Computed values

* enargite-type copper selenophosphate: hybrid DFT (HSE06) calculated widest gap near the Fermi level 1.310 eV, calculated gap between filled and empty levels 1.310 eV [measured: band gap 1.35 eV (optical band gap)]
* silicon phosphide (space group P3̄m1): DSH calculated widest gap near the Fermi level 1.124 eV, calculated gap between filled and empty levels 1.124 eV [measured: SiP (Cmc21): band gap 1.71 eV]
* Sc₂In₃GaN₆ (scandium indium gallium nitride) (space group Pm): B3LYP calculated widest gap near the Fermi level 1.800 eV, calculated gap between filled and empty levels 1.800 eV
* Cd₅S₂Se₄Zn (space group Cm): hybrid DFT (HSE06) calculated widest gap near the Fermi level 1.773 eV, calculated gap between filled and empty levels 1.773 eV
* LiSeAsS (space group Cm): MS2 calculated widest gap near the Fermi level 0.690 eV, calculated gap between filled and empty levels 0.690 eV
* InAl₂As₃ (indium aluminum arsenide) (space group P1), substitutional germanium on the indium site (site 2 of 2), 1 of 4 replaced: hybrid DFT (HSE06) calculated widest gap near the Fermi level 0.666 eV, calculated gap between filled and empty levels 0.000 eV
* laurionite-type BaClHO, neutral oxygen-site vacancy, periodic cell with 32 atoms: DFT-PBEsol calculated widest gap near the Fermi level 4.197 eV, calculated gap between filled and empty levels 4.197 eV
* potassium hexafluorogermanate (space group P3̄m1), neutral potassium-site vacancy, periodic cell with 27 atoms: vdW-DF-cx calculated widest gap near the Fermi level 6.229 eV, calculated gap between filled and empty levels 0.000 eV
* ordered Cd₀.₈Hg₀.₂S₀.₈Te₀.₂ (space group Cm): hybrid DFT (HSE06) calculated widest gap near the Fermi level 0.968 eV, calculated gap between filled and empty levels 0.968 eV
* barium metasilicate (space group P2₁2₁2₁), substitutional lutetium on the barium site, 12.5% Lu-doped: r2SCAN+SOC calculated widest gap near the Fermi level 4.626 eV, calculated gap between filled and empty levels 0.000 eV
* Br₄I₂K₂Te (space group I4/m), substitutional selenium on the tellurium site, 1 of 4 replaced: hybrid DFT (HSE06) calculated widest gap near the Fermi level 2.197 eV, calculated gap between filled and empty levels 2.197 eV
* Ba₂Sc₂O₅ (barium scandium oxide) (space group Cm): hybrid DFT (HSE06) calculated widest gap near the Fermi level 4.313 eV, calculated gap between filled and empty levels 4.313 eV
* K5CoSeO2 (space group P4/mmm), neutral O vacancy, 36-atom cell: hybrid DFT (HSE06) (remark: doubtful: the run may have ended in a false, metastable or unconverged electronic or spin state) calculated widest gap near the Fermi level 1.569 eV, calculated gap between filled and empty levels 0.000 eV
* Rb₂AuCl (rubidium gold chloride) (space group R3̄m), neutral chlorine-site vacancy, periodic cell with 28 atoms: r2SCAN+D4 (remark: doubtful: the moment doesn't fit the electron count, so bands are partly filled on this k-mesh) calculated widest gap near the Fermi level 2.372 eV, calculated gap between filled and empty levels 0.000 eV
* CaZrV₂O₈ (calcium zirconium vanadium oxide) (space group I4̄m2), substitutional hafnium on the vanadium site (site 1 of 2), 1 of 6 replaced: HISS calculated widest gap near the Fermi level 4.493 eV, calculated gap between filled and empty levels 0.000 eV, net spin moment of the cell 1 μB, largest spin moment on one atom 0.176 μB
* ordered KLiSe₀.₅Te₀.₅ (space group P4mm), neutral selenium-on-tellurium antisite defect, periodic cell with 48 atoms: DD-r2SCANH calculated widest gap near the Fermi level 4.250 eV, calculated gap between filled and empty levels 4.250 eV
* ordered In₀.₄Al₀.₆Sb (space group I4̄m2), neutral aluminum-site vacancy (site 2 of 2), periodic cell with 30 atoms: hybrid DFT (HSE06) calculated widest gap near the Fermi level 1.010 eV, calculated gap between filled and empty levels 0.000 eV
* ordered AlP₀.₃₇₅As₀.₅Sb₀.₁₂₅ (space group Pm), neutral arsenic-site vacancy (site 3 of 4), periodic cell with 64 atoms: HISS calculated widest gap near the Fermi level 0.670 eV, calculated gap between filled and empty levels 0.670 eV, net spin moment of the cell 1 μB, largest spin moment on one atom 0.185 μB
* ordered W₀.₆Mo₀.₄S₁.₄Se₀.₆ (space group Cm): optB88-vdW calculated widest gap near the Fermi level 0.929 eV, calculated gap between filled and empty levels 0.929 eV
* HNbS₂, substitutional selenium on the sulfur site in a sheet, 1 of 18 replaced: hybrid DFT (HSE06) calculated widest gap near the Fermi level 3.201 eV, calculated gap between filled and empty levels 3.201 eV
* ordered In₀.₅Ga₀.₅P₀.₂₅As₀.₇₅ (space group Pm): DD-r2SCANH calculated widest gap near the Fermi level 0.929 eV, calculated gap between filled and empty levels 0.929 eV
* Mg2Cd3S4Se (space group R3m): hybrid DFT (HSE06) calculated widest gap near the Fermi level 2.119 eV, calculated gap between filled and empty levels 2.119 eV
* PbSnSe₂ (lead tin selenide) (space group P1̄): PBEsol0 calculated widest gap near the Fermi level 0.893 eV, calculated gap between filled and empty levels 0.893 eV
* titanium disulfide (space group I4/m): hybrid DFT (HSE06) calculated widest gap near the Fermi level 1.004 eV, calculated gap between filled and empty levels 1.004 eV [measured: TiS2 (C6, P-3m1): optical gap 0.7 eV (298 K, Ti1+xS2, x near 0)]
* 1T-platinum disulfide (space group P3̄m1): GW (G0W0 from r2SCAN) calculated widest gap near the Fermi level 1.337 eV, calculated gap between filled and empty levels 1.337 eV [measured: band gap 0.7 eV (powder, quoted from Hulliger)]
* AlCuSTe (space group Cc), substitutional selenium on the tellurium site, 1 of 10 replaced: hybrid DFT (HSE06) calculated widest gap near the Fermi level 2.441 eV, calculated gap between filled and empty levels 2.441 eV
* CKO₅Pu (space group P6₃/mmc), neutral oxygen-site vacancy (1-fold site), periodic cell with 48 atoms: DFT-PBEsol calculated widest gap near the Fermi level 0.359 eV, calculated gap between filled and empty levels 0.000 eV
* chalcopyrite magnesium silicon phosphide, substitutional cadmium on the magnesium site, 1 of 16 replaced: hybrid DFT (HSE06) calculated widest gap near the Fermi level 1.988 eV, calculated gap between filled and empty levels 1.988 eV [measured: undoped MgSiP2 (chalcopyrite, I-42d): band gap 2.34 eV (UV-vis-NIR transmittance)]
* silver aluminum telluride (space group I4̄2d), substitutional scandium on the silver site, 1 of 10 replaced: hybrid DFT (HSE06) (remark: doubtful: a hybrid seldom loses a moment, so this one has probably kept a false state from its start) calculated widest gap near the Fermi level 1.058 eV, net spin moment of the cell 0.000 μB, largest spin moment on one atom 0.697 μB [measured: undoped AgAlTe2 (chalcopyrite, I-42d): band gap 2.2 eV]
* 4H-Ge (space group P63/mmc): hybrid DFT (HSE06) calculated widest gap near the Fermi level 0.689 eV, calculated gap between filled and empty levels 0.689 eV
* Y₃Sc₄N₇ (yttrium scandium nitride) (space group Immm): hybrid DFT (HSE06) calculated widest gap near the Fermi level 0.986 eV, calculated gap between filled and empty levels 0.986 eV
* Sr₂OsO₆ (strontium osmium oxide) (space group P3̄): hybrid DFT (HSE06) calculated widest gap near the Fermi level 1.861 eV, calculated gap between filled and empty levels 1.861 eV